SOGGA gives Pt$_3$Cu intermetallic in No. 194 a volume of 14.1 Å³ per atom.

optPBE-vdW predicts that the manganese iron cobalt silicide Mn$_2$FeCo$_3$Si$_6$ in No. 12 has a volume of 10.8 Å³ per atom.

r2SCAN meta-GGA gives Sm$_2$SbO$_2$ in No. 139 a volume of 21.3 Å³ per atom.

r2SCAN meta-GGA predicts that MgTaPt$_2$ intermetallic in No. 123 has a volume of 15.8 Å³ per atom.

optB88-vdW predicts that silver sesquioxide in No. 43 (remark: doubtful: it relaxed to a cell whose proportions differ from the given one's by over 8%) has a volume of 12.8 Å³ per atom. Experimentally, it has a volume of 12.36 Å³/atom (diffraction).

DFT (PBEsol) predicts that mercury(II) telluride in No. 216 (-1.5% isotropic strain within the (001) plane) has a volume of 34.2 Å³ per atom. Experimentally, unstrained HgTe (F-43m) has a volume of 33.85 Å³/atom (diffraction).

r²SCAN+D3(BJ) predicts that magnesium aluminium oxide spinel (under uniaxial strain of +2.4% in the [111] direction) has a volume of 9.5 Å³ per atom. In the lab, unstrained MgAl2O4 (Fd-3m) shows a volume of 9.42 Å³/atom (diffraction).

r2SCAN meta-GGA gives the cadmium lead selenide CdPb$_5$Se$_6$ in No. 12 a volume of 28.4 Å³ per atom.

HSE06 hybrid DFT gives wurtz-kesterite Ag$_2$ZnSiS$_4$ (+1.5% isotropic strain within the (010) plane) a volume of 21.5 Å³ per atom.

HSE06 hybrid DFT predicts that the sodium palladium carbide Na$_2$PdC$_2$ in No. 164 has a volume of 18.3 Å³ per atom.

r²SCAN+D3(BJ) predicts that Li$_2$SiS$_3$ in No. 9 has a volume of 19.1 Å³ per atom.

r2SCAN meta-GGA predicts that stannite-type Cu$_2$HgSnSe$_4$ (under uniaxial strain of +1.5% in the [110] direction) has a volume of 24.8 Å³ per atom. Experiment gives unstrained Cu2HgSnSe4 (I-42m) a volume of 24.25 Å³/atom (diffraction).

HSE06 hybrid DFT predicts that the ruthenium gallium germanide RuGaGe in No. 216 has a volume of 16.6 Å³ per atom.

HISS gives Hf2GaSb3 in P-4m2 (at 3 GPa) a volume of 21.2 Å³ per atom.

r²SCAN+rVV10 gives cubic lanthanum iron oxide in No. 221 a volume of 11.6 Å³ per atom. Experimentally, LaFeO3 (Pnma) has a volume of 12.10 Å³/atom (50 K, diffraction).

DFT (PBEsol) gives Pd$_9$AlIn$_2$ intermetallic in No. 71 (+1.6% isotropic strain within the (001) plane) a volume of 15.4 Å³ per atom.

r²SCAN+D3(BJ)-ATM gives La$_2$GaSbTe$_6$ in No. 8 a volume of 37.0 Å³ per atom.

DFT (PBEsol) gives iron platinum in No. 129 a volume of 13.4 Å³ per atom. In the lab, FePt (P4/mmm) shows a volume of 13.70 Å³/atom (diffraction).

PET-MAD-S 1.6 (machine-learned potential) gives h-magnesium monoxide in No. 194 a volume of 11.0 Å³ per atom. In experiments on MgO (Fm-3m), the volume is 9.35 Å³/atom (300 K, diffraction).

PET-OMat-S+D3(BJ) (machine-learned potential) predicts that Hg7Se5Te2 in R3m has a volume of 31.1 Å³ per atom.

DFT (PBEsol) predicts that Cs$_2$Rb$_2$Au$_2$HCl in No. 10 has a volume of 38.2 Å³ per atom.

PET-OMAD-S (machine-learned potential) gives MoPt2-type WPt$_2$ (under uniaxial strain of -1.5% in the [100] direction) a volume of 14.9 Å³ per atom.

GAM predicts that CrRh2Pt in C2/m (remark: doubtful) has a volume of 14.5 Å³ per atom.

N12 gives LaTeSe2O in P4/nmm, #129 a volume of 23.3 Å³ per atom.

r2SCAN meta-GGA predicts that the strontium hafnium fluoride SrHfF$_6$ in No. 166 has a volume of 14.1 Å³ per atom. When SrHfF6 (P21/c) is measured, the volume is 15.94 Å³/atom (293 K, diffraction).

HSE06 hybrid DFT gives BaSrAgBi intermetallic in No. 216 (+3% isotropic strain within the (111) plane) a volume of 36.7 Å³ per atom.

r2SCAN meta-GGA predicts that Th$_4$SiGe$_3$Se$_4$ in No. 12 has a volume of 24.1 Å³ per atom.

HSE06 hybrid DFT predicts that WSi$_3$C$_4$ in No. 38 (-4.5% isotropic strain within the (001) plane) has a volume of 10.5 Å³ per atom.

HSE06 hybrid DFT gives MgCd$_2$ZnSO$_3$ in No. 6 a volume of 15.8 Å³ per atom.

rev-vdW-DF2 gives Na3H2At in I4/mmm (+1% biaxial strain in the (001) plane) a volume of 21.9 Å³ per atom.

r2SCAN meta-GGA predicts that CdHg$_3$H$_4$Br$_4$ in No. 1 has a volume of 28.3 Å³ per atom.

PET-OMat-S+D3(BJ) (machine-learned potential) gives the barium lithium silver antimonide Ba$_4$Li$_3$AgSb$_4$ in No. 44 a volume of 30.7 Å³ per atom.